Cr1 Ni3 Pt4 (I4/mmm, #139)
functional: DFT-LDA
bulk modulus: 275 GPa

Al5 Nb1 Ni1 Ta1 (Pmm2, #25)
functional: r2SCAN meta-GGA
bulk modulus: 144 GPa

cobalt monogermanide (CoGe) (P6/mmm, #191)
functional: PET-OMat-S (machine-learned potential)
bulk modulus: 158 GPa

Ag1 Au1 Cs2 Se2 (P-6m2, #187)
functional: WC
bulk modulus: 34 GPa

BeHgCdS3 (Imm2)
functional: MACE-MPA-0 (machine-learned potential)
bulk modulus: 56 GPa

In1 La1 O4 Rb2 (P2/m, #10), on the lattice of Rb2LaYO4
functional: r2SCAN meta-GGA
bulk modulus: 67 GPa

Rb2Al2PbSn (P4mm)
functional: MACE-MPA-0 (machine-learned potential)
bulk modulus: 17 GPa

Co1 Fe1 (P-3m1, #164)
functional: DFT (PBEsol)
bulk modulus: 225 GPa
expt.: Co1 Fe1 (Pm-3m): bulk modulus 188 GPa (300 K)

Mn3Fe7Co2Pd2 (P4mm)
functional: SevenNet-l3i5 (machine-learned potential)
bulk modulus: 248 GPa

copper(I) tetrabromoaluminate (CuAlBr4) (I-4, #82), on the lattice of CuGaBr4
functional: AM05
bulk modulus: 7 GPa

Ru4 W1 (I4/m, #87)
functional: DFT (PBEsol)
bulk modulus: 336 GPa

Al1 Hf5 Zn2 (I4/mmm, #139), on the lattice of Ti5Zn2Al
functional: r2SCAN meta-GGA
bulk modulus: 211 GPa

Ba2SBr2 (R-3m), on the lattice of Pb2SBr2
functional: DFT-LDA
bulk modulus: 70 GPa

Cd1 Hg1 Se3 Zn1 (Imm2, #44)
functional: PET-OMAD-S (machine-learned potential)
bulk modulus: 54 GPa

B2 Hf3 (P4/mbm, #127), on the lattice of Ta3B2
functional: DFT (PBEsol)
bulk modulus: 275 GPa

Cd3 Hg2 S8 Zn3 (P3m1, #156)
functional: PET-MAD-S 1.6+D3(BJ) (machine-learned potential)
bulk modulus: 65 GPa

Mg3PtAu2 (P4/mmm)
functional: PET-OMAD-S (machine-learned potential)
bulk modulus: 96 GPa

Cu9 Pd2 Pt1 (P4/mmm, #123)
functional: PET-OMat-S (machine-learned potential)
bulk modulus: 160 GPa

Ba1 P6 Pt1 (C2/m, #12)
functional: r2SCAN meta-GGA
bulk modulus: 52 GPa

Al4 As1 B1 P4 (I-4, #82)
functional: DFT (PBEsol)
bulk modulus: 95 GPa

yttrium tantalate (YTaO4) (Cmc21, #36)
functional: optPBE-vdW
bulk modulus: 111 GPa

CuH (Fm-3m)
functional: DFT (PBEsol)
bulk modulus: 154 GPa
expt.: CuH (P63mc): bulk modulus 72.5 GPa (298 K, DAC XRD compression)

IrNiCu3Al5 (P4mm)
functional: MACE-MPA-0 (machine-learned potential)
bulk modulus: 155 GPa

Al2 Cr1 Ge1 (I4/mmm, #139)
functional: PET-OMat-S (machine-learned potential)
bulk modulus: 105 GPa